With PET-OMat-S (machine-learned potential), we obtain for Cu2MgSiTe4 (space group I-42m) a V/N of 28 Å³/atom. Calculations on trigonal SrCaNI (space group P-3m1, no. 164) with r2SCAN (remark: without LO-TO splitting) yield a top zone-centre optical mode of 444 cm-1. With MACE-MPA-0 (machine-learned potential), we obtain for InB3P4 (space group Cm) an E_f of 0.0 eV per atom. With PBEsol, we obtain for tetragonal YTiN (space group P4/nmm, no. 129) (remark: without LO-TO splitting) a top zone-centre optical mode of 526 cm-1. Calculations on TiNb2Cr (space group P4/mmm) with WC yield a DOS within ~0.2 eV of EF of 1.498 states/eV per atom and an average Fermi velocity of 3.451 10⁵ m/s. With AM05, we obtain for monoclinic Ba2SrGa2O6 (space group C2/m, no. 12) a computed band-gap energy of 2.6 eV. Calculations on monoclinic ordered Mg0.25Zn0.75Cl2 (space group C2, no. 5) with r2SCAN yield a polycrystalline shear wave velocity of 1.481 km/s and a Debye temperature from elastic constants of 163.8 K. Calculations on trigonal CdMg3SeTe3 (space group P3m1, no. 156) with PBEsol (remark: without LO-TO splitting) yield a top zone-centre optical mode of 297 cm-1. With PBEsol, we obtain for V3Mo2Rh (space group P4/mmm) a V/N of 14 Å³/atom. Calculations on tetragonal CdBiO2I (space group I4mm, no. 107) with PBEsol yield an E_f of -1.1 eV per atom. With LDA, we obtain for orthorhombic MoW2Rh5 (space group Amm2, no. 38) (remark: doubtful: it includes the strain energy of another functional's geometry) an alloy formation enthalpy from the Amm2 parent compounds Mo3Rh5 and W3Rh5 of -7.424 meV/atom. Calculations on ScGa2Al2N5 (space group R3m) (+0.5% biaxial strain in the (0001) plane) with HSE06 yield a V/N of 12 Å³/atom. With r2SCAN, we obtain for cubic K3OI (space group Pm-3m, no. 221) an E_f of -1.5 eV per atom. With MACE-MPA-0 (machine-learned potential), we obtain for LaSc2N (space group R-3m) (remark: without LO-TO splitting) a top zone-centre optical mode of 376 cm-1. With r2SCAN, we obtain for rhombohedral Na2PbSnCl6 (space group R3, no. 146) (-2% axial strain in the [0001] direction) a total (electronic + ionic) dielectric constant of 17. With r2SCAN, we obtain for tetragonal Ca4PbTe5 (space group I4/mmm, no. 139) (1 GPa) a min. optical phonon freq. at Γ (imag. as negative) of 29.22 cm-1, a direction-averaged optical dielectric constant of 8.505 and a long-wavelength index of refraction (isotropic average) of 2.916. Calculations on hexagonal Y3CuIn2Al3 (space group P-62m, no. 189) with PBEsol yield an E_f of -0.5 eV per atom. With PBEsol, we obtain for tetragonal AgCu2VSe4 (space group P-42m, no. 111) a V/N of 23 Å³/atom. Calculations on orthorhombic InAl5P6 (space group C222, no. 21) with GFN1-xTB (tight binding) (remark: without LO-TO splitting) yield a top zone-centre optical mode of 394 cm-1. With LDA, we obtain for orthorhombic ordered Si0.5Ge0.5Cl2 (space group Pmn2_1, no. 31) (+3% biaxial (100) strain at constant perpendicular cell length) (remark: without LO-TO splitting) a top zone-centre optical mode of 605 cm-1. With r2SCAN, we obtain for tetragonal NbPtSi2 (space group P4/nmm, no. 129) a volumetric mass density of 9.337 g/cm^3, a mean nearest-neighbour (NN) spacing of 2.575 angstrom, a length of lattice vector a of 3.706 angstrom, a c of 8.911 angstrom and a mean distance d_avg of the 8 nearest atoms from the Pt site of 2.559 angstrom. With PET-OMat-S+D3(BJ) (machine-learned potential), we obtain for rhombohedral AlGeSe (space group R-3m, no. 166) an incompressibility of 35 GPa. With PBEsol, we obtain for tetragonal TiZnBi (space group I4/mmm, no. 139) (remark: without LO-TO splitting) a top zone-centre optical mode of 261 cm-1. Calculations on tetragonal Ca2LaSc (space group P4mm, no. 99) with r2SCAN+D3(BJ) yield an E_f of 0.1 eV per atom. With HSE06, we obtain for La2AlPtGe2 (space group Pc) a V/N of 23 Å³/atom. With MACE-MPA-0 (machine-learned potential), we obtain for tetragonal Na2HgSiS4 (space group I-42m, no. 121) (keeping the Na2HgSiSe4 lattice) (remark: without LO-TO splitting) a top zone-centre optical mode of 413 cm-1. Calculations on hexagonal MgTi2B6 (space group P6/mmm, no. 191) with PBEsol (remark: without LO-TO splitting) yield a top zone-centre optical mode of 914 cm-1. With r2SCAN+D3(BJ)-ATM, we obtain for rhombohedral Y3Sc2Ga2N7 (space group R-3m, no. 166) an electron effective mass of 0.37 mₑ. Calculations on YRuAl (space group P-6m2) with LDA yield a V/N of 19 Å³/atom. Calculations on tetragonal B2NP (space group P-4m2, no. 115) (4 GPa) with HSE06 yield a min. optical phonon freq. at Γ (imag. as negative) of 433.4 cm-1. Calculations on monoclinic ordered NbS1.75Se0.25 (space group Cm, no. 8) with r2SCAN+D3(BJ) yield a computed band-gap energy of 0.0 eV. Calculations on C15 YbCo2 with HSE06 yield a V/N of 17 Å³/atom. In the lab, it shows a volume of 15.04 Å³/atom (diffraction).